Computed values

Formula & Symmetry & Functional & Remark & Result & measured \\
\hline
tantalum tungsten sulfide (TaWS$_4$) & Amm2, no. 38 & r2SCAN+rVV10 & - & states at Fermi level with spin-orbit coupling 0.35 per eV per atom; cohesive energy with spin-orbit coupling 5.73 eV/atom & - \\
yttrium palladium oxide (Y$_2$Pd$_2$O$_7$) & Fd$\bar{3}$m, no. 227 & r2SCAN & - & bulk over shear modulus 1.97; longitudinal sound speed 7.24 km/s; transverse sound speed 3.99 km/s; mean sound speed 4.44 km/s; Debye temperature 580 K; minimum lattice thermal conductivity 1.6 W/(m K) & - \\
CaCrP2O7 & P-1 & r2SCAN+U & - & field gradient Vzz (Ca) 4.04 ×10²¹ V/m²; field gradient's asymmetry (Ca) 0.11; quadrupole coupling size (Ca) 3.99 MHz; highest NQR line (Ca) 0.853 MHz; field gradient Vzz (Cr) -1.33 ×10²¹ V/m²; field gradient's asymmetry (Cr) 0.58 & - \\
Ti$_2$Pd$_2$Ag$_2$InAl & P$\bar{4}$m2, no. 115 & r2SCAN & - & nearest neighbours (Pd–Al) 2.68 Å; nearest neighbours (Ti–Pd) 2.68 Å; nearest neighbours (Ti–Ag) 2.72 Å; nearest neighbours (Ag–In) 2.83 Å & - \\
intermetallic Ti$_3$NbPd$_2$ & P4/mmm, no. 123 & r2SCAN & - & absorption of a small sphere in water (400 to 700 nm) 16 μm²/μm³; absorption of a small sphere in water (700 to 1350 nm) 3.9 μm²/μm³ & - \\
KSmGeSe$_4$ & P2$_1$, no. 4 & GW (G0W0 from r2SCAN) & 4f levels left out & calculated least direct gap 3.20 eV; quasiparticle weight at valence top 0.78; quasiparticle weight at conduction bottom 0.80 & band gap 2.2 eV \\
intermetallic MgRh$_2$Al$_2$ & P4/mbm, no. 127 & r2SCAN & - & volume 14.9 Å³ per atom & - \\
ruthenium zinc germanide (RuZnGe$_4$) & I4/mcm, no. 140 & r2SCAN & - & nearest neighbours (Ru–Zn) 2.53 Å; nearest neighbours (Ge–Ge) 2.57 Å & - \\
yttrium gallium germanide (YGa$_2$Ge$_2$) & P$\bar{3}$m1, no. 164 & r2SCAN & - & absorption of a small sphere in water (400 to 700 nm) 12 μm²/μm³; absorption of a small sphere in water (700 to 1350 nm) 4.7 μm²/μm³ & - \\
lead magnesium tin sulfide (Pb$_2$MgSnS$_5$) & Cmc2$_1$, no. 36 & r2SCAN+rVV10 & - & volume 23.8 Å³ per atom & - \\
intermetallic La$_3$Mg$_2$Al & P4/mmm, no. 123 & r2SCAN & - & log moment slope with log volume 2.88; hydrostatic bulk modulus 37.2 GPa & - \\
Sr3Ga2Sn4 & C2/m & r2SCAN & - & calculated band gap 0.00 eV & - \\